PdNb2S3Se3, isolated sheet / DFT (r2SCAN) / lattice constant a: 3.338 Å / lattice constant b: 18.67 Å / height between the outermost atoms: 3.513 Å
NaLuO2(001) in I41/amd, #141, thickness t = 5.0 Å / hybrid DFT (HSE06) / calculated smallest direct gap: 4.087 eV
Fe3Si in Fm-3m, (110) surface, 5.9 Å film / DFT-PBEsol / mean distance to the nearest neighbour: 2.391 Å / distance between the film's outermost nuclei: 3.995 Å / shortest distance between two atoms: 2.377 Å
tetragonal YOF(100), thickness t = 9.5 Å / DFT (r2SCAN) / electron affinity: 0.87 eV
SnSiO4 in P-421m / DFT-PBE / formation energy: -1.96 eV/atom
ordered HfS0.5Se1.5 in Pm, #6, isolated sheet, 3L / HSE06@PBE / calculated band gap: 1.35 eV [experiment: bulk HfS0.5Se1.5 (alloy, P-3m1): band gap 1.35 eV (300 K, optical absorption edge)]
ordered In0.5Al0.5P0.5Sb0.5 in P3m1, #156, Ge atom occupying a P lattice site, sublattice concentration 1/9 / DFT-PBE (remark: doubtful: the average over energy may be far from the value at the Fermi level itself, and can even change the other way) / density of states within about 0.4 eV of the Fermi level: 0.115 states/eV per atom
SiO2(100) in I41/amd, #141, thickness t = 3.5 Å / DFT (LDA) / electron affinity: 3.34 eV [experiment: SiO2 (amorphous): electron affinity 0.9 eV (300 K, approximate)]
PtNiGeSi in P4mm, #99 / MACE-MPA-0 (machine-learned potential) / elastic constant C44: 47.25 GPa / Poisson's ratio (Hill average): 0.351
Fe3Co2(010) in Fmmm, #69, thickness t = 6.0 Å / DFT-PBEsol (remark: doubtful) / magnetic moment: 2.32 μB/atom
antiperovskite Sr3PbO in Pm-3m, #221 / WC / volume: 26.9 Å³/atom [experiment: volume 27.32 Å³/atom (diffraction)]
YAlO3 in Imma, neutral Y vacancy, 40-atom cell, from the pure elements / DFT-PBEsol / formation energy: 12.83 eV